Computed values

SrBiF5 (space group C2/c), (110) surface, slab thickness = 8.4 Å by vdW-DF3-opt2 => VBM depth below vacuum 7.3 eV
Cs2AuCdO (space group P21/m), (010) surface, slab thickness = 9.7 Å by MVS => VBM depth below vacuum 2.4 eV
Ga2AsBi (space group I-42d), (110) surface, slab thickness = 19.1 Å by r2SCAN => VBM depth below vacuum 4.6 eV
Ga2NP (space group Cm), (010) surface, 8.8 Å film by PBEsol => VBM depth below vacuum 4.9 eV
Hg3STe2 (space group Imm2), (010) surface, slab thickness = 20.1 Å by r2SCAN+rVV10 => VBM depth below vacuum 5.1 eV
ordered Rb0.5K2.5As (space group P3m1), (11-20) surface, slab thickness = 11.5 Å by r2SCAN => VBM depth below vacuum 2.3 eV
CuVO3 (space group Cm), (010) surface, slab thickness = 11.0 Å by LDA => VBM depth below vacuum 5.1 eV
strontium zinc oxide (SrZnO2) (space group Pnma), (100) surface, slab thickness = 14.5 Å by r2SCAN+SOC => VBM depth below vacuum 5.2 eV
AuCoF6, Rh_Co in a sheet, substituted fraction x = 1/4 by vdW-DF-cx => VBM depth below vacuum 7.6 eV
cesium tetrafluoroarsenate(III) (CsAsF4) (space group C2), (100) surface, slab thickness = 19.0 Å by HSEsol+SOC => VBM depth below vacuum 7.7 eV
ZrSn2Se6 (space group R-3), two-dimensional structure, layer count 1 by HSE06+D3 => VBM depth below vacuum 6.7 eV
Ag2GeS3 (space group P21/c), (010) surface, slab thickness = 9.7 Å by r2SCAN => VBM depth below vacuum 6.0 eV
zinc diarsenide (ZnAs2) (space group P43212), (001) surface, slab thickness = 4.8 Å by PBEsol+U => VBM depth below vacuum 4.9 eV
Pb2SnSeTe2 (space group P3m1), (11-20) surface, slab thickness = 4.4 Å by PBEsol => VBM depth below vacuum 4.7 eV
MgY2GeO6 (space group R-3), (11-20) surface, slab thickness = 8.1 Å by r2SCAN+rVV10 => VBM depth below vacuum 6.6 eV
YWN3 (space group C2/c), (001) surface, slab thickness = 5.8 Å by TM => VBM depth below vacuum 5.2 eV
InAlBP3 (space group P3m1), (11-20) surface, 5.6 Å film by r2SCAN => VBM depth below vacuum 5.1 eV
SrMgSn (space group Pnma), (010) surface, 7.3 Å film by HSE06 => VBM depth below vacuum 3.6 eV
calcium stannate (CaSnO3) (space group Cmcm), (110) surface, slab thickness = 12.0 Å by r2SCAN => VBM depth below vacuum 5.8 eV; vs observed: CaSnO3 (Pnma): ionisation energy 8.305 eV (film, 12 nm, in situ UPS)
Li2SrAsH (space group Cmcm), (100) surface, slab thickness = 4.2 Å by r2SCAN+SOC => VBM depth below vacuum 3.6 eV
Ga5P4As (space group I-4m2), (100) surface, 3.9 Å film by r2SCAN => VBM depth below vacuum 5.6 eV
Rb2LiAs (space group Cmcm), (010) surface, 20.5 Å film by rMS-RPBEl => VBM depth below vacuum 2.4 eV
Nb2Te3 (space group C2/m), (010) surface, slab thickness = 5.5 Å by r2SCAN => VBM depth below vacuum 4.6 eV
PtGeS (space group Pca21), (100) surface, slab thickness = 5.9 Å by PBEsol => VBM depth below vacuum 5.7 eV
silicon ditelluride (SiTe2), Sn_Si in a sheet, substituted fraction x = 1/8 by HSE06 (remark: doubtful) => VBM depth below vacuum 5.7 eV
HgZn2SSe2 (space group I-4m2), (100) surface, 6.0 Å film by HSE06 => VBM depth below vacuum 5.9 eV
ordered HfS1.5Se0.5, two-dimensional structure by HSE06 => VBM depth below vacuum 6.7 eV
CsY2TlSe4 (space group P-6m2), (11-20) surface, slab thickness = 8.3 Å by HSEsol => VBM depth below vacuum 4.9 eV
ordered K0.4Li0.6Br (space group C2/m), (010) surface, slab thickness = 6.3 Å by r2SCAN+D4 => VBM depth below vacuum 6.1 eV
Na2PdH6 (space group Fm-3m), (111) surface, slab thickness = 12.5 Å by HSE06 => VBM depth below vacuum 6.4 eV
germanium disulfide (GeS2) (space group Fdd2), (100) surface, slab thickness = 6.4 Å by HSE06 => VBM depth below vacuum 6.2 eV
BiSb2GaSe6, sheet by r2SCAN (remark: doubtful) => VBM depth below vacuum 5.5 eV